Calculated properties

Task: estimate the vdW-DF result for AlBN$_{2}$ (Pmma).
Answer: calculated band-gap energy 2.62 eV

Q: What does r²SCAN+D3(BJ) give for Sn5Ge3 (Cm) (Cm order with 38% unlike pairs) (remark: doubtful: it includes the strain energy of another functional's geometry)?
A: The E − E(Cm order, 75% unlike pairs) is 37.62 meV/atom.

When ZrSiS (P4/nmm) is measured, the volume is 16.95 Å³/atom (diffraction).
Q: What does r2SCAN give for ZrSiS (P4/nmm)?
A: The atomic volume is 17.1 Å³/atom.

Q: What does PBEsol give for ZrHfSiO6 (P2) (+4.5% uniaxial strain along [010])?
A: The atomic volume is 20.8 Å³/atom.

Q: What does PBEsol give for Zn$_{5}$S$_{3}$Se$_{2}$ (R3m) (sheared by +4.5% between the [0001] and [1$\bar{1}$00] axes)?
A: The effective mass of electrons is 0.14 m_e.

In the lab, SiC (P63mc) shows a band gap of 3.2 eV (4H, 298 K).
Task: estimate the HSE06@PBE result for 4H-SiC (P6$_{3}$mc).
Answer: calculated band-gap energy 3.17 eV

Task: estimate the PBEsol result for W$_{2}$AlNi (Pmm2) (P = 8 GPa).
Answer: atomic volume 13.7 Å³/atom

Q: What does PBEsol give for a 2D form of VSnSe$_{4}$ (in-plane uniaxial ε = +2%, ⊥ shortest lattice translation, other dimensions kept constant) (remark: doubtful)?
A: The magnetic moment per atom is 0.12 μB per atom.